When TaNi$_{2}$ intermetallic in I4/mmm, no. 139 (external pressure of 3 GPa) is calculated with PET-OMAD-S (machine-learned potential), the volume is 13 Å³/atom. Experiment gives TaNi2 (I4/mmm) at ambient pressure a volume of 13.23 Å³/atom (diffraction).

We ran DFT (r2SCAN) on LiMgAuSn intermetallic in F$\bar{4}$3m, no. 216 and found that its volume is 18 Å³/atom. Experiment gives LiMgAuSn (F-43m) a volume of 16.89 Å³/atom (diffraction).

When ThAu$_{2}$Al$_{2}$ intermetallic in P4/nmm, no. 129 is calculated with TPSS, the volume is 20 Å³/atom.

We ran DFT (PBE) on the barium zirconium vanadium sulfide Ba$_{2}$ZrVS$_{6}$ in P$\bar{3}$m1, no. 164 (+0.75% (11$\bar{2}$0) biaxial strain) and found that its volume is 24 Å³/atom.

When ordered Zr$_{0.25}$Ti$_{0.75}$Si$_{0.75}$Ge$_{0.25}$ in Pm, no. 6 is calculated with DFT (PBEsol), the volume is 16 Å³/atom.

When Al (aluminum) in Fm$\bar{3}$m, no. 225 is calculated with DFT (PBEsol), the volume is 16 Å³/atom. As measured, it has a volume of 16.41 Å³/atom (diffraction).

When the lanthanum iridium germanide LaIrGe$_{3}$ in I4mm, no. 107 (external pressure of 6 GPa) is calculated with DFT (LDA), the volume is 18 Å³/atom.

We ran GFN1-xTB (tight binding) on ordered CoGe$_{0.25}$Si$_{0.75}$ in R3, no. 146 and found that its volume is 12 Å³/atom.

We ran DFT (PBEsol) on LaNi2As2 in I4/mmm and found that its volume is 17 Å³/atom.

When HfTaMoC3 in P-3m1 (-0.75% uniaxial strain along [11-20]) is calculated with DFT (r2SCAN), the volume is 11 Å³/atom.

We ran DFT (PBE) on Cs$_{3}$Cl$_{2}$Br in Immm, no. 71 and found that its volume is 46 Å³/atom.

When W3MoSe8 in Imm2 (-0.8% biaxial strain in the (010) plane) is calculated with PBE+D3(BJ), the volume is 20 Å³/atom.

When ordered GaAs$_{0.75}$Sb$_{0.25}$ in Amm2, no. 38 is calculated with DFT (PBEsol), the volume is 24 Å³/atom.

When ordered Ge$_{0.25}$Si$_{0.75}$ in R3m, no. 160 (-1% (0001) biaxial strain) is calculated with DFT (PBE), the volume is 21 Å³/atom.

We ran WC on BaCaCu2O4 in Amm2 (at 2 GPa) and found that its volume is 14 Å³/atom.

When ordered Sn$_{0.5}$Si$_{0.5}$O$_{2}$ in P2$_{1}$2$_{1}$2, no. 18 is calculated with MACE-MPA-0 (machine-learned potential), the volume is 10 Å³/atom.

We ran PET-OMat-S (machine-learned potential) on SmS (samarium monosulfide) in Fm$\bar{3}$m, no. 225 (+1% uniaxial deformation along [110]) and found that its volume is 23 Å³/atom. In experiments on unstrained SmS (Fm-3m), the volume is 23.15 Å³/atom (diffraction).

When ZnSiP$_{2}$ (zinc silicon phosphide) in Pmm2, no. 25 is calculated with revPBE, the volume is 20 Å³/atom.

When ordered SnS$_{0.5}$Te$_{0.5}$ in P4/nmm, no. 129 (external pressure of 3 GPa) is calculated with DFT (PBEsol), the volume is 26 Å³/atom.

When InGaAlN3 in Imm2 is calculated with DFT (r2SCAN), the volume is 12 Å³/atom.

We ran MACE-MPA-0+D3(BJ) (machine-learned potential) on the calcium magnesium cadmium chloride CaMgCd$_{2}$Cl$_{8}$ in P2/m, no. 10 and found that its volume is 24 Å³/atom.

When the copper hafnium tin oxide Cu$_{4}$HfSnO$_{8}$ in P2/m, no. 10 is calculated with SevenNet-l3i5 (machine-learned potential), the volume is 12 Å³/atom.

When the hafnium tungsten molybdenum nitride HfW$_{2}$Mo$_{3}$N$_{6}$ in P$\bar{3}$m1, no. 164 (external pressure of 8 GPa) is calculated with DFT (PBEsol), the volume is 10 Å³/atom.

When the yttrium iron nickel boride YFeNi$_{3}$B in P6/mmm, no. 191 is calculated with DFT (PBE), the volume is 13 Å³/atom.